Calculated properties

Ba(N3)F (P6_3/mmc), window: 80 400 by GGA-PBEsol → position of the strongest Raman peak between 80 and 400 cm⁻¹ 122 1/cm, differential Raman cross-section per unit volume of the most intense peak between 80 and 400 cm⁻¹ 1462.7 10⁻⁹ per cm and steradian, total Raman scattering efficiency in the 80–400 cm⁻¹ range (excluding LO modes) 1494.6 10⁻⁹ per cm and steradian, area fraction of the most intense Raman band in the 80–400 cm⁻¹ range among all bands above 50 cm⁻¹ (excluding longitudinal modes) 91 %, ω_max(Γ) without LO-TO splitting 2206 1/cm
Ca2MgGaN3 (Cm) by an optimally tuned hybrid with spin-orbit coupling → theoretical energy gap 2.1 eV
BaBeTiO4 (P3) by r²SCAN → heat of formation -3.2 eV atom⁻¹
double perovskite Cs2AgAsCl6 by r²SCAN → ρ 3.86 g/cm^3, formation energy ΔEcp relative to the most competing phases 1 meV/atom, cohesive energy per atom 2.92 eV atom⁻¹
KLi4Bi2I (P4/mmm) by r2SCAN+rVV10 → heat of formation -0.7 eV atom⁻¹
Rb2KZn2F7 (I4/mmm) by r2SCAN+rVV10 → heat of formation -2.9 eV atom⁻¹
LuAlC (P-3m1) by r²SCAN → net spin moment 0.0 μB per atom
AgAl (P213) by r2SCAN, from the optical spectrum → free-carrier plasma frequency ωp 4.38 eV
Sr6HgIn4 (P4/mmm) by GGA-PBE → ρ 4.89 g/cm^3, formation energy ΔEcp relative to the most competing phases 31 meV/atom, cohesive energy per atom 2.13 eV atom⁻¹, density of states at the Fermi level 0.67 per eV per atom
AuTlAl4 (P4/mmm) by GGA-PBE → average volume per atom 21 Å³ per atom
antiperovskite La3InN (Pm-3m) by PBEsol, Reuss's bound at 300 K → PBEsol Reuss bulk modulus KR at 300 K 69.6 GPa
perovskite BaSnO3 by HSE → theoretical smallest direct band-gap energy Eg,dir 2.95 eV, bandgap calculated with spin–orbit coupling (SOC) 2.51 eV; vs expt.: smallest direct gap = 3.57 eV (cubic perovskite, single crystal, 300 K, STEM-EELS), band gap = 3.0 eV (perovskite, approximate)
La2CoSn4 (Amm2) by r2SCAN+rVV10 → theoretical energy gap 0.0 eV
CaTe3 (Cmcm) by r2SCAN+rVV10 → theoretical energy gap 0.0 eV
Li4Ni3FeO8 (P-1) by r2SCAN+U → net spin moment 0.0 μB per atom
KBiHf2O6 (Cm) by r²SCAN → ρ 8.46 g/cm^3, cohesive energy per atom 6.16 eV atom⁻¹
BaPd2Sb2 (I4/mmm) by r2SCAN+rVV10 → bandwidth of hyperbolic dispersion 0.00 eV, chroma √(a*² + b*²) 8, lightness L* 75, redness (a*) -4, colour coordinate b* 6, smallest eigenvalue of the plasma frequency tensor 4.53 eV
La3B2N3 (P2/m) by r²SCAN → ρ 5.92 g/cm^3, density of states at the Fermi level 0.30 per eV per atom
Zn8BN (P3m1), wavelength: 532, thickness: 10 by GGA-PBEsol → redness (a*) -2, colour coordinate b* -6, chroma √(a*² + b*²) 6, solar-weighted absorptance of a planar surface 27 %, visible light transmittance of a film 10 nm thick 6 %, bandwidth of hyperbolic dispersion 0.62 eV
half-Heusler ThNiSn by r²SCAN → heat of formation -0.7 eV atom⁻¹
1T-SnSe2 by DD-r2SCANH with spin-orbit coupling → offset of the lowest direct gap above the band gap computed with DD-r²SCANH 0.73 eV
NdRu2Ir2B4 (I4_1cd) by r2SCAN+rVV10 → degree of current spin polarization (negative when minority-spin dominated) 0.0 %, √⟨v_F²⟩ 2.43 10⁵ m/s, lowest plasma frequency ωp along any direction 1.68 eV, resistivity–mean free path product 23.4 10⁻¹⁶ Ω m², minimum ρλ over the transport axes 18.3 10⁻¹⁶ Ω m², product of bulk resistivity and mean free path along the least favourable axis 52.7 10⁻¹⁶ Ω m²
CaTh2N2H4 (Imm2) by r²SCAN → theoretical smallest direct band-gap energy Eg,dir 2.61 eV
GeO2 (I-4m2) by r2SCAN+rVV10 → average volume per atom 17 Å³ per atom; vs expt.: GeO2 (P42/mnm): volume = 9.20 Å³/atom (diffraction)